Computed values

HfVSe$_{4}$ (space group P-3m1, No. 164), superlattice, 1/1 stacking by rev-vdW-DF2 -> theoretical band gap 0.00 eV
GeSe$_{2}$ (germanium diselenide) (space group I-42d, No. 122) by vdW-DF-cx -> theoretical band gap 1.58 eV [measured: GeSe2 (amorphous): optical gap 2.2 eV (optical absorption)]
BaAg2ZnSi (space group Imm2) by HSE06 -> theoretical band gap 0.00 eV
LuScCu$_{2}$Si$_{2}$ (space group P-3m1, No. 164), superlattice, 1/1 stacking by r2SCAN -> theoretical band gap 0.00 eV
K$_{6}$OSe$_{2}$ (space group P-3m1, No. 164) by CAM-B3LYP -> theoretical band gap 5.46 eV
Ca$_{2}$MgBeSb$_{2}$H$_{2}$ (space group P3m1, No. 156), superlattice, 2/2 stacking by r2SCAN -> theoretical band gap 1.06 eV
Ag$_{2}$AlInSe$_{4}$ (space group Pm, No. 6), superlattice, 1/1 stacking by WC -> theoretical band gap 0.00 eV
AgIn$_{3}$Sb$_{2}$Se$_{2}$ (space group P-4m2, No. 115) by SOGGA -> theoretical band gap 0.00 eV
SrMg$_{2}$As$_{2}$ (space group I4/mmm, No. 139) by HSE06 -> theoretical band gap 1.02 eV
MgZnC (space group P4/nmm), 3 + 3 superlattice by r2SCAN -> theoretical band gap 0.66 eV
Mo2FeCoIr4 (space group Pmmm), 1 + 1 superlattice by rVV10 -> theoretical band gap 0.00 eV
LiTlBr$_{4}$ (space group C2/m, No. 12) by vdW-DF3-opt1 -> theoretical band gap 1.06 eV
Ru2Co2Cu2AlGa (space group P4mm), 2 + 2 superlattice by HSE06 (remark: doubtful: the cell isn't fully relaxed) -> theoretical band gap 0.00 eV
CsMnBr3 (space group P63/mmc) by HSE06 (remark: not the ground state) -> theoretical band gap 3.88 eV
GdLuTi$_{4}$Ir$_{4}$ (space group P4/mmm, No. 123), superlattice, 1/1 stacking by PBEsol -> theoretical band gap 0.00 eV
Pb$_{2}$SeS (space group P4/mmm, No. 123), superlattice, 1/1 stacking by PBEsol (remark: doubtful: the gap is so narrow that the bands may be crossed or inverted) -> theoretical band gap 0.07 eV [measured: PbS0.5Se0.5 (alloy, Fm-3m): band gap 0.33 eV (300 K)]
antiperovskite Ba$_{3}$SnO by r2SCAN -> theoretical band gap 0.00 eV
NaLiTi$_{2}$S$_{4}$ (space group P2$_{1}$/m, No. 11), superlattice, 2/2 stacking by HSE06 -> theoretical band gap 0.00 eV
InGaAs$_{2}$ (space group P3m1, No. 156), superlattice, 3/3 stacking by PBEsol -> theoretical band gap 0.00 eV [measured: Ga0.5In0.5As (alloy, F-43m): band gap 0.72 eV (polycrystal, 300 K, direct, n = 5e16 to 2.5e18 cm-3, photoconductivity)]
cubic perovskite yttrium orthoaluminate by GW (G0W0@HSE06) -> theoretical band gap 5.10 eV
CuAu-ordered AlGaN$_{2}$, superlattice, 1/1 stacking by GW (G0W0@PBE) -> theoretical band gap 4.31 eV
AgAuGa$_{2}$S$_{4}$ (space group P222$_{1}$, No. 17), superlattice, 2/2 stacking by PBE0 -> theoretical band gap 2.13 eV
Be$_{4}$CoAl (space group F-43m, No. 216) by HSE06 -> theoretical band gap 0.64 eV
ZnAsP (space group I2$_{1}$2$_{1}$2$_{1}$, No. 24) by r2SCAN -> theoretical band gap 0.90 eV
MgNbCo2 (space group Fm-3m) by HSE03 -> theoretical band gap 0.00 eV
Hf$_{2}$Cu$_{2}$SnSiP$_{2}$ (space group P-4m2, No. 115) by LDA -> theoretical band gap 0.00 eV
BaTiS$_{3}$ (barium titanium sulfide) (space group Pm-3m, No. 221) by HSE06 (remark: doubtful) -> theoretical band gap 0.34 eV [measured: BaTiS3 (hexagonal room-temperature phase, P63cm): band gap 0.3 eV (300 K, scanning tunnelling spectroscopy)]
Y$_{4}$AlGaSn$_{4}$ (space group Pmmm, No. 47), superlattice, 1/1 stacking by HISS -> theoretical band gap 0.00 eV
Ti$_{2}$RuIr (space group Fm-3m, No. 225) by HSE06 -> theoretical band gap 0.00 eV
Ni$_{2}$B (dinickel boride) (space group I4/mcm, No. 140) by HSE06 -> theoretical band gap 0.00 eV [measured: band gap 0 eV (metallic, no gap)]
Hf$_{3}$Zr$_{3}$Ru$_{4}$Ir$_{2}$ (space group Pmma, No. 51), superlattice, 2/2 stacking by HSE06 -> theoretical band gap 0.00 eV
reidite (zirconium silicate) by DD-RSH-CAM -> theoretical band gap 7.33 eV [measured: ZrSiO4 (body-centred tetragonal, I41/amd): band gap 6.5 eV (approximate)]